{"compound": "keatite (O₂Si)", "system": "uniaxial strain ε = -4.5% along [110]", "experimental value": "unstrained O2Si (P41212): volume = 13.34 Å³/atom (diffraction)", "method": "PET-OMat-S (machine-learned potential)", "cell volume per atom [A^3/atom]": 14.5}
{"compound": "C₃H₂₀N₄S₁₀", "space_group": "Fmm2, No. 42", "method": "DFT (LDA)", "average electron effective mass [mₑ]": 1.10}
{"compound": "hexagonal Sb₂Te", "space_group": "P3̄m1, No. 164", "system": "+1.5% [112̄0]/[11̄00] shear strain", "method": "DFT (LDA)", "DOS within ~0.2 eV of E_F [states/eV per atom]": 0.068}
{"compound": "NiSiV", "space_group": "P6₃/mmc, No. 194", "method": "DFT-HSE06", "calculated bandgap energy [eV]": 0.00}
{"compound": "Co₄NbRu", "space_group": "F4̄3m, No. 216", "method": "DFT-r2SCAN", "remark": "doubtful", "cell volume per atom [A^3/atom]": 12.3}
{"compound": "Pb₃STe₃Zn", "space_group": "R3m, No. 160", "method": "DFT (LDA)", "remark": "without LO-TO splitting", "highest phonon wavenumber at q = 0 (without LO–TO splitting) [cm-1]": 332}
{"compound": "TiRe2S4Se2", "space_group": "P3m1", "method": "DFT (LDA)", "DOS within ~0.2 eV of E_F [states/eV per atom]": 0.580}
{"compound": "Al₃GaP₂Sb₂", "space_group": "Amm2, No. 38", "system": "uniaxial strain ε = -1% along [001]", "method": "optB88-vdW", "calculated bandgap energy [eV]": 0.58}
{"compound": "As₂Nb₃P₂Ta", "space_group": "C2, No. 5", "method": "DFT (LDA)", "DOS within ~0.2 eV of E_F [states/eV per atom]": 0.153}
{"compound": "monoclinic AlNbO4", "space_group": "C2/m", "method": "PET-OMat-S (machine-learned potential)", "cell volume per atom [A^3/atom]": 12.2}
{"compound": "B2Al2NP3", "space_group": "P3m1", "system": "+1% uniaxial strain along [11-20]", "method": "DFT-PBEsol", "DOS within ~0.2 eV of E_F [states/eV per atom]": 0.127, "E_strain [meV/atom]": 0.784, "uniaxial normal stress (compression negative) [GPa]": 1.839}
{"compound": "C₂GaNb₄Pb", "space_group": "P6̄m2, No. 187", "method": "DFT-r2SCAN", "calculated density [g/cm³]": 9.023, "average nearest-neighbor distance [Å]": 2.381, "lattice constant a [Å]": 3.220, "cell parameter along the c axis [Å]": 13.78, "⟨d⟩ from the Pb site to its 12 NNs [Å]": 3.142}
{"compound": "AgAl₂Au₄Cu", "space_group": "R3̄m, No. 166", "system": "+2.25% [112̄0]/[11̄00] shear strain", "method": "DFT-r2SCAN", "calculated bandgap energy [eV]": 0.00}
{"compound": "FeNSmTi₂", "space_group": "P4/mmm, No. 123", "system": "pressure: 3 GPa", "method": "DFT-PBEsol", "DOS within ~0.2 eV of E_F [states/eV per atom]": 2.523, "spin polarization around the Fermi energy [%]": 50.81, "largest on-site spin moment [μB]": 5.145}
{"compound": "Ga₂NiRu₃", "space_group": "P3̄m1, No. 164", "method": "BEEF-vdW", "calculated bandgap energy [eV]": 0.00}
{"compound": "Mg₂NbO₆Sc", "space_group": "Fm3̄m, No. 225", "method": "DFT (LDA)", "cell volume per atom [A^3/atom]": 12.0}
{"compound": "InLa₂Te", "space_group": "Cmcm, No. 63", "method": "DFT-PBEsol", "formation energy from the elements [eV/atom]": -1.05}
{"compound": "Bi₂Rb", "space_group": "Fd3̄m, No. 227", "method": "DFT (LDA)", "remark": "doubtful: it includes the strain energy of another functional's geometry", "formation energy from the elements [eV/atom]": -0.40}
{"compound": "Hf₃P₄Ti", "space_group": "P3m1, No. 156", "method": "PET-OMAD-S (machine-learned potential)", "elastic modulus C44 [GPa]": 139.0, "isotropic Poisson ratio (VRH)": 0.267, "polycrystalline longitudinal elastic wave velocity v_l [km/s]": 5.407, "aggregate shear-wave velocity V_S [km/s]": 3.050, "θ_D from the mean sound velocity [K]": 393.5}
{"compound": "C12H14Cl4N4O2Pt", "space_group": "P-1", "system": "at 6 GPa", "experimental value": "C12H14Cl4N4O2Pt (P-1): a = 6.889, b = 7.707, c = 8.203 Å (single crystal, 173 K, single-crystal X-ray diffraction, on the paper's own axes)", "method": "r²SCAN+D3(BJ)", "lattice constant a [Å]": 6.606, "b-axis lattice constant [Å]": 6.755, "cell parameter along the c axis [Å]": 7.768, "calculated density [g/cm³]": 2.916, "average nearest-neighbor distance [Å]": 1.254, "minimum distance from N to its nearest neighbors [Å]": 1.009}
{"compound": "Ca4AgAu2Bi", "space_group": "R-3m", "method": "DFT-PBEsol", "cell volume per atom [A^3/atom]": 25.2}
{"compound": "Ge₃N₈Si₃", "space_group": "R3, No. 146", "system": "biaxial ε_∥ = -1.5%, (0001) plane", "method": "DFT-PBEsol", "E_strain [meV/atom]": 7.730, "mean in-plane normal stress in the tension-positive convention [GPa]": -7.942}
{"compound": "CaSr₄Zn", "space_group": "P4/mmm, No. 123", "method": "DFT-r2SCAN", "lattice constant a [Å]": 4.030, "cell parameter along the c axis [Å]": 16.45, "calculated density [g/cm³]": 2.834, "average nearest-neighbor distance [Å]": 3.714, "minimum distance from Ca to its nearest neighbors [Å]": 4.030, "distance from Ca to its farthest first-shell neighbor [Å]": 4.151}
{"compound": "BGaN₂", "space_group": "Pmma, No. 51", "method": "rev-vdW-DF2", "frequency of the lowest Γ-point optical mode (negative values denote imaginary frequencies) [cm-1]": -44.62}